First-principles data

We ran r²SCAN on BaMg6Ag4 (P-6m2) (+6.75% shear strain between [11-20] and [0001]) and found that its density of states N(E) averaged over approximately EF ± 0.4 eV is 0.503 states/eV per atom, its strain energy Es is 5.071 meV/atom and its shear stress σs is 1.187 GPa.
We ran r2SCAN+rVV10 on trigonal Mo4SnS6Se4 (P3m1, No. 156) (at p = 0.5 GPa) and found that its density of states N(E) averaged over approximately EF ± 0.4 eV is 0.440 states/eV per atom.
Measurements on Mn3Sn2 (Pnma) find an ordered moment of 3 μB (powder, for Mn, neutron diffraction at low temperature). When orthorhombic Mn3Sn2 (Pnma, No. 62) is calculated with PBEsol, the density of states N(E) averaged over approximately EF ± 0.4 eV is 0.934 states/eV per atom, the spin polarization near the Fermi level is -8.02 % and the max. atomic spin moment ms is 2.398 μ_B.
We ran PBEsol on monoclinic Ba3Cu4Sb4 (C2/m, No. 12) (at p = 8 GPa) and found that its density of states N(E) averaged over approximately EF ± 0.4 eV is 0.258 states/eV per atom.